First-principles data

compound  symmetry  system  functional  remark  result  expt.
tetragonal NiCo2YB  P4/mmm, #123  keeping the YRh2NiB lattice  r2SCAN+SOC  -  net magnetic moment 0.57 μB per atom  -
orthorhombic Ga3Au6NbTa2  Cmmm, #65  -  DFT-r2SCAN  -  density 14.95 g/cm³; mean distance to the nearest neighbour 2.843 Å; lattice constant a 4.200 Å; lattice constant b 12.59 Å; lattice constant c 7.755 Å; mean distance from Nb to its 12 nearest neighbours 2.910 Å  -
cubic HgMg3O4  P-43m, #215  -  WC  without LO-TO splitting  highest zone-center phonon frequency 509 cm⁻¹  -
tetragonal Ag8Mo  I4/mmm, #139  -  DFT-r2SCAN  -  density of states within about 0.2 eV of the Fermi level 0.344 states/eV per atom; spin polarisation near the Fermi level -16.11 %; largest spin moment on one atom 3.160 μB  -
CaCdV2O7  C2  -  PET-OMAD-S (machine-learned potential)  -  volume 14.3 Å³ per atom  -
orthorhombic Hg2Li2RbCsTe4  Cmm2, #35  -  rev-vdW-DF2  -  mean electron effective mass 0.28 electron masses  -
rhombohedral Al2Ga4BAs7  R3m, #160  -  r2SCAN0  -  computed band gap 1.49 eV  -
tetragonal Li2PtSc  P4/mmm, #123  under an applied pressure of 10 GPa  DFT-r2SCAN  without LO-TO splitting  highest zone-center phonon frequency 484 cm⁻¹  -
orthorhombic AlPt5  Cmmm, #65  -  DFT (LDA)  doubtful: it includes the strain energy of another functional's geometry  formation energy -0.47 eV per atom  -
orthorhombic PtRhMoTa  Pmmm, #47  -  DFT-HSE06  -  transverse speed of sound in a polycrystal 3.132 km/s; elastic Debye temperature 419.6 K  -
TaTiHf3NbSi4  Pm  -  DFT-PBEsol  -  bulk modulus 173 GPa  -
trigonal SnGe3C2  P3m1, #156  under an applied pressure of 5 GPa  DFT-HSE06  without LO-TO splitting  highest zone-center phonon frequency 706 cm⁻¹  -
trigonal TaSnVS6  P3m1, #156  -  rVV10  without LO-TO splitting  highest zone-center phonon frequency 367 cm⁻¹  -
orthorhombic Cu4TiAgPt4  Pmmm, #47  biaxial ε∥ = -1.5%, (100) plane  CHGNet 0.3.0 (machine-learned potential)  -  lowest optical phonon at the zone centre (negative if imaginary) 24.10 cm⁻¹  -
hexagonal YCuGe  P63mc, #186  keeping the CuYSn lattice  HISS  -  computed band gap 0.00 eV  -
orthorhombic Ru2Zn3Y  Cmmm, #65  -  PET-OMat-S (machine-learned potential)  -  bulk modulus 117 GPa  -
monoclinic ZnAg3La  Cm, #8  -  PET-OMat-S (machine-learned potential)  -  shear modulus (Hill average) 13.47 GPa; Young's modulus (Hill average) 37.75 GPa; Poisson's ratio (Hill average) 0.402; longitudinal speed of sound in a polycrystal 3.192 km/s; transverse speed of sound in a polycrystal 1.294 km/s; elastic Debye temperature 156.1 K  -
trigonal AlInScN3  P3m1, #156  -0.75% uniaxial deformation along [1-100]  WC  -  computed band gap 1.58 eV  -
hexagonal Ag3CuTi2  P-6m2, #187  -  DFT-HSE06  -  formation energy 0.15 eV per atom  -
MgCd2ZnS4  P-42m  -  DFT-r2SCAN  -  volume 23.1 Å³ per atom  -
tetragonal IrLaAsO  P4/nmm, #129  -  DFT-PBEsol  -  density of states within about 0.2 eV of the Fermi level 0.311 states/eV per atom; shear modulus (Hill average) 61.54 GPa; Young's modulus (Hill average) 156.4 GPa; elastic constant C11 235.2 GPa; elastic constant C12 94.73 GPa; elastic constant C13 75.78 GPa  -
trigonal HfAgCsF6  P312, #149  shear strain of +6.75% between the [1-100] and [11-20] directions  DFT-HSE06  -  lowest optical phonon at the zone centre (negative if imaginary) 33.80 cm⁻¹  -
Na3Sr3AsSb2  P-62m  at 4.5 GPa  r2SCAN+SOC  -  computed smallest direct gap 1.380 eV  -
tetragonal RhRu3Mo2Si2  I4mm, #107  -  DFT-r2SCAN  -  density of states within about 0.4 eV of the Fermi level 0.451 states/eV per atom; highest zone-centre vibration of the computed cell 374.6 cm⁻¹  -
tetragonal CuFe2V  I-4m2, #119  keeping the VCuPd2 lattice  vdW-DF-cx  doubtful  net magnetic moment 0.73 μB per atom  -
YZnAsO  P4/nmm  -  DFT-r2SCAN  -  density 5.915 g/cm³; mean distance to the nearest neighbour 2.392 Å; lattice constant a 3.938 Å; lattice constant c 8.878 Å; mean distance from the Y site to its 4 nearest neighbours 2.246 Å  a = 3.943, c = 8.843 Å (powder)
tetragonal WHfGe2Si2  P4mm, #99  keeping the NbWGe2Si2 lattice  rev-vdW-DF2  -  density of states within about 0.2 eV of the Fermi level 0.296 states/eV per atom  -
purple plague (Al2Au)  Fm-3m, #225  biaxial ε∥ = +2.4%, (001) plane  r2SCAN-L  -  volume 18.5 Å³ per atom  unstrained Al2Au (Fm-3m): volume 18.00 Å³/atom (diffraction)
tetragonal WCaO4  -  +3% uniaxial deformation along [001]  DFT-HSE06  -  volume 13.4 Å³ per atom  unstrained WCaO4 (I41/a): volume 13.03 Å³/atom (diffraction)
monoclinic CaK2IBr3  Cm, #8  -  GW (G0W0@r2SCAN)  -  computed band gap 6.06 eV  -
monoclinic MoNa2O2Se2  C2/c, #15  -  DFT-PBEsol  -  static dielectric constant 9.8  -
rhombohedral Hg3MgS2Te2  R3m, #160  biaxial ε∥ = -1%, (0001) plane  DFT-PBEsol  -  lowest optical phonon at the zone centre (negative if imaginary) 16.90 cm⁻¹  -